First-principles data

Task: estimate the hybrid DFT (HSE06) result for Al2NiPt (Fm-3m).
Answer: density of states within about 0.2 eV of the Fermi energy 0.292 states/eV per atom, avg. Fermi velocity vF 10.50 10⁵ m/s, GH 50.52 GPa, isotropic Young's modulus in the Voigt–Reuss–Hill (VRH) scheme 139.0 GPa, C11 210.0 GPa and C12 175.5 GPa

Task: estimate the hybrid DFT (HSE06) result for CoMoPt2 (P4/mmm).
Answer: cell volume per atom 14.5 Å³ per atom

Q: What does DFT-PBEsol give for MoIrGe (Imma)?
A: The cell volume per atom is 14.7 Å³ per atom.

Q: What does DFT-PBEsol give for GaInOs (I4mm)?
A: The C44 is 117.1 GPa, the Poisson's ratio from the Hill-averaged bulk and shear moduli is 0.269, the speed of sound (longitudinal, polycrystalline) is 4.600 km/s, the transverse sound velocity vt of the polycrystalline aggregate is 2.588 km/s and the elastic-constant Debye temperature TD is 338.9 K.

Task: estimate the BEEF-vdW result for Hf4PtS6Se4 (P3m1).
Answer: orientationally averaged effective hole mass (harmonic average) 0.333 m0

Task: estimate the DFT-PBEsol result for Br4CsIn3 (Cmmm).
Answer: lowest zone-centre optic mode frequency (negative when imaginary) -44.28 cm⁻¹, relative permittivity εr (electronic contribution, averaged over directions) 5.103 and long-wavelength refractive index n∞ averaged over polarisation directions 2.259

Task: estimate the MACE-MPA-0 (machine-learned potential) result for In3GaB2As6 (P3m1).
Answer: incompressibility 65 GPa

Q: What does DFT (r2SCAN) give for HfTaGaC (P-3m1)?
A: The density of states within about 0.2 eV of the Fermi energy is 0.280 states/eV per atom.

Q: What does DFT-PBEsol give for AuPdSn4 (P4/mmm)?
A: The formation energy per atom is -0.29 eV per atom.

Task: estimate the DFT (LDA) result for Al4AsIn2P3Sb2 (C2).
Answer: theoretical band-gap energy 0.55 eV

Q: What does DFT (r2SCAN) give for MgHfPd2 (P4/mmm)?
A: The formation energy per atom is -0.71 eV per atom.

Q: What does DFT (r2SCAN) give for Ca4FeN2NiPt2 (I4/mmm)?
A: The cell volume per atom is 17.5 Å³ per atom.

Q: What does MACE-MPA-0 (machine-learned potential) give for Co6Ga3Nb2Ti (Immm)?
A: The transverse sound velocity vt of the polycrystalline aggregate is 2.731 km/s and the elastic-constant Debye temperature TD is 390.7 K.

Q: What does DFT-PBEsol give for MgSnTe2 (R-3m)?
A: The density of states within about 0.2 eV of the Fermi energy is 0.028 states/eV per atom.

Task: estimate the revPBE0 result for AlNbO4 (Pnc2) ([100] axis strained uniaxially by +2.4%) (remark: without LO-TO splitting).
Answer: highest-frequency Γ mode without LO–TO splitting 882 cm⁻¹

Q: What does MS1 give for RuW (P4/nmm)?
A: The formation energy per atom is 0.12 eV per atom.

Q: What does DFT (r2SCAN) give for beta-O2Pb (uniaxially strained by +1.5% along [100], zero transverse strain)?
A: The theoretical band-gap energy is 0.00 eV.
Experiment gives unstrained O2Pb (β, P42/mnm) an optical gap of 1.7 eV.

Task: estimate the DFT-PBEsol result for Li6NCl3 (P-3m1).
Answer: cell volume per atom 13.9 Å³ per atom

Task: estimate the DFT-PBEsol result for V6MoW3 (Amm2).
Answer: density of states within about 0.2 eV of the Fermi energy 0.985 states/eV per atom

Q: What does HSE03 give for MoNb3 (Immm) (remark: without LO-TO splitting)?
A: The highest-frequency Γ mode without LO–TO splitting is 241 cm⁻¹.

Q: What does vdW-DF-cx give for Nb6VPt (Pm-3)?
A: The density of states within about 0.2 eV of the Fermi energy is 1.345 states/eV per atom.

Q: What does optB86b-vdW give for AsGa2P (P3m1)?
A: The theoretical band-gap energy is 0.75 eV.
When AsGa2P (alloy, F-43m) is measured, the band gap is 2.0 eV (300 K).

Q: What does PBEsol on HSE06 bands + SOC give for Al3AsP2 (P3m1) (+0.75% (0001) biaxial strain)?
A: The directionally averaged electron mobility at 300 K is 487.9 cm² V⁻¹ s⁻¹, the electron mobility (strain-plane average, 300 K) is 508.6 cm² V⁻¹ s⁻¹, the electron mobility perpendicular to the strained plane at 300 K is 446.6 cm² V⁻¹ s⁻¹, the directionally averaged hole mobility at 300 K is 144.1 cm² V⁻¹ s⁻¹, the mean in-plane hole mobility at 300 K (plane of strain) is 202.0 cm² V⁻¹ s⁻¹ and the p-type carrier mobility at 300 K, perpendicular to the plane of applied strain is 28.35 cm² V⁻¹ s⁻¹.

Task: estimate the DFT-PBEsol result for Na2S3SeTa2 (P3m1).
Answer: orientationally averaged effective hole mass (harmonic average) 0.641 m0, GH 52.36 GPa, isotropic Young's modulus in the Voigt–Reuss–Hill (VRH) scheme 129.5 GPa, C11 175.2 GPa and C12 47.92 GPa